Calculated properties

PBE+D3 predicts that ordered Al0.5Ga0.5P (space group P-4m2) (m/n superlattice, m = 1, n = 1) has a volume per atom of 20.8 Å³/atom. GGA-PBEsol predicts that Sr2MgZnF8 (space group P4/mmm) (1 + 1 superlattice) has a volume per atom of 13.0 Å³/atom. SCAN gives Pb2Si2CGe3 (space group Pmm2) a volume per atom of 22.9 Å³/atom. GGA-PBE gives CaF2-type cobalt disilicide a volume per atom of 12.8 Å³/atom. As measured, CoSi2 (Fm-3m) has a volume of 12.87 Å³/atom (diffraction). GGA-PBEsol gives ordered Cd0.5Mg0.25Zn0.25O (space group P-4m2) (m/n superlattice, m = 2, n = 2) a volume per atom of 13.8 Å³/atom. GGA-PBE gives K2La2BiSb (space group Pmm2) (m/n superlattice, m = 2, n = 2) a volume per atom of 37.9 Å³/atom. r²SCAN+D3(BJ) predicts that TiSeS (space group P3m1) (m/n superlattice, m = 3, n = 3) has a volume per atom of 20.4 Å³/atom. GGA-PBEsol gives Mn2FeCoPt2Ni2 (space group P4mm) (m/n superlattice, m = 2, n = 2) a volume per atom of 12.5 Å³/atom. GGA-PBEsol gives CoNiAgCuSn4 (space group Pm) (m/n superlattice, m = 2, n = 2) a volume per atom of 18.3 Å³/atom. GGA-PBE predicts that cubic barium zirconate has a volume per atom of 15.1 Å³/atom. As measured, it has a volume of 14.73 Å³/atom (diffraction). r²SCAN gives Sn (space group P6/mmm) a volume per atom of 27.6 Å³/atom. As measured, Sn (I41/amd) has a volume of 27.05 Å³/atom (diffraction). GGA-PBE gives Ag5CuInSn (space group Pm) (m/n superlattice, m = 2, n = 2) a volume per atom of 18.5 Å³/atom. GGA-PBEsol predicts that ordered Ta0.5Nb0.5SF2 (space group P4/mmm) (m/n superlattice, m = 2, n = 2) has a volume per atom of 19.2 Å³/atom. r²SCAN predicts that ZrWN2 (space group P-6m2) has a volume per atom of 12.8 Å³/atom. GGA-PBEsol predicts that wurtzite CdS (space group P63mc) has a volume per atom of 24.6 Å³/atom. When it is measured, the volume is 25.12 Å³/atom (diffraction). EAM (force field) predicts that FeMo (space group P4/mmm) (3 + 3 superlattice) has a volume per atom of 13.8 Å³/atom. PET-OMAD-S (machine-learned potential) gives SnPbCSi (space group Pm) (m/n superlattice, m = 4, n = 4) a volume per atom of 22.3 Å³/atom. MACE-MPA-0 (machine-learned potential) gives H-phase Ti2AlN a volume per atom of 13.2 Å³/atom. MEAM (force field) gives MnFe3Ni3Co (space group Amm2) (m/n superlattice, m = 1, n = 1) a volume per atom of 11.6 Å³/atom. GGA-PBE gives ordered Mo0.5W0.5N (space group P3m1) (m/n superlattice, m = 4, n = 4) a volume per atom of 10.2 Å³/atom. SevenNet-l3i5 (machine-learned potential) gives TiVGe2Si2 (space group F222) (m/n superlattice, m = 1, n = 1) a volume per atom of 14.3 Å³/atom. SevenNet-0 (machine-learned potential) gives Sr2NbTiO6 (space group P4/mmm) a volume per atom of 13.0 Å³/atom. MACE-MPA-0 (machine-learned potential) gives BaSrCuO2Te (space group P4mm) (m/n superlattice, m = 1, n = 1) a volume per atom of 21.2 Å³/atom. r²SCAN predicts that ThAg2 (space group P6/mmm) has a volume per atom of 22.9 Å³/atom. Experiment gives it a volume of 22.65 Å³/atom (diffraction). GGA-PBEsol gives Ni2Cu2AlIn (space group P3m1) (1 + 1 superlattice) a volume per atom of 13.4 Å³/atom. r²SCAN predicts that AgCu3Ni2AlSn (space group Pmm2) (m/n superlattice, m = 2, n = 2) has a volume per atom of 13.4 Å³/atom. PET-OMat-S (machine-learned potential) predicts that BaNi2As2 (space group C2/m) has a volume per atom of 20.4 Å³/atom. MACE-MPA-0 (machine-learned potential) gives AlInGa4P6 (space group P3m1) (m/n superlattice, m = 1, n = 1) a volume per atom of 21.8 Å³/atom. PET-OMat-S+D3(BJ) (machine-learned potential) gives CsKSn2I6 (space group P4/mmm) (1 + 1 superlattice) a volume per atom of 47.2 Å³/atom. optB88-vdW predicts that NiSn (space group P63/mmc) has a volume per atom of 17.5 Å³/atom. Experiment gives it a volume of 18.18 Å³/atom (diffraction). r²SCAN predicts that CdHg2Zn3Se3S3 (space group Cm) (m/n superlattice, m = 1, n = 1) has a volume per atom of 24.2 Å³/atom. GGA-PBE predicts that LaPtSi (space group I4_1md) has a volume per atom of 22.3 Å³/atom.